We ran r²SCANh on LaYO2Te (space group I4mm) (-2.4% biaxial strain in the (001) plane, other dimensions held) and found that its calculated E_g is 2.5 eV.
When In5AlSb3As3 (space group No. 156) is calculated with r2SCAN meta-GGA, the lowest optical phonon frequency at Γ (imaginary shown as negative) is 26.35 cm^-1.
We ran r2SCAN meta-GGA on C (space group No. 227) and found that its bulk modulus is 450 GPa. In experiments on it, the bulk modulus is 442 GPa (diamond).
When PbNb2O6 (space group No. 51) is calculated with r2SCAN meta-GGA, the mass density is 6.316 g/cm3, the mean nearest-neighbour distance is 2.027 Å, the lattice constant a is 10.37 Å, the b-axis lattice constant is 3.880 Å and the c-axis length is 6.392 Å. Experiment gives PbNb2O6 (phase not stated) a density of 6.6 g/cm³ (298 K).
We ran SCAN on InAl4P2As3 (space group No. 44) and found that its volume is 23 Å^3/atom.
When Sr2Ni4Si3 (space group No. 119) is calculated with PET-OMat-S (machine-learned potential), the Hill shear modulus is 36.09 GPa, the modulus of elasticity (Hill average) is 95.00 GPa, the second-order elastic constant C11 is 135.0 GPa, the second-order elastic constant C12 is 47.33 GPa, the second-order elastic constant C13 is 69.59 GPa and the second-order elastic constant C33 is 135.8 GPa.
When LaLiCdAs2 (space group P3m1) (+0.75% biaxial strain in the (0001) plane) is calculated with DFT (PBEsol), the volume is 23 Å^3/atom.
When HfZrSnTe6 (space group No. 156) (under biaxial strain of -0.8% in the (11-20) plane) is calculated with r²SCAN+rVV10, the density of states within about 0.2 eV of the Fermi energy is 0.220 states/eV per atom, the strain energy is 0.799 meV atom⁻¹ and the mean biaxial stress (tension positive) is -0.466 GPa.
We ran PET-OMat-S (machine-learned potential) on Sr2Pd2Al (space group No. 43) (under biaxial strain of -1% in the (001) plane) and found that its volume is 25 Å^3/atom. In the lab, unstrained Sr2Pd2Al (Fdd2) shows a volume of 24.52 Å³/atom (293 K, diffraction).
We ran HISS+SOC on Ti2GaN MAX phase (uniaxial strain ∥ [1-100]: +1.6%, transverse dimensions constant) and found that its calculated E_g is 0.0 eV.
We ran GFN1-xTB (tight binding) on zinc-blende Si0.5Ge0.5 ([001] axis strained uniaxially by +1%) and found that its direction-averaged hole mass m_h (harmonic mean) is 0.206 m_e, its strain energy is 0.571 meV atom⁻¹ and its tension-positive uniaxial stress is 0.802 GPa.
When Sr4CaCd (space group No. 123) is calculated with r2SCAN meta-GGA, the calculated E_g is 0.0 eV.
We ran PET-OMat-S (machine-learned potential) on TaWMoCo5 (space group No. 38) and found that its bulk modulus is 237 GPa.
We ran DFT (PBEsol) on Pb7SnSe8 (space group No. 225) (keeping the Pb7SnS8 lattice) and found that its bulk modulus is 83 GPa.
When Li4IrO4 (space group No. 87) is calculated with SevenNet-l3i5 (machine-learned potential) (remark: not the ground state; without LO-TO splitting), the maximum zone-center phonon frequency (no LO-TO splitting) is 679 cm^-1.
When Pt8Cu (space group No. 139) is calculated with HSE12, the density of states within about 0.2 eV of the Fermi energy is 0.589 states/eV per atom.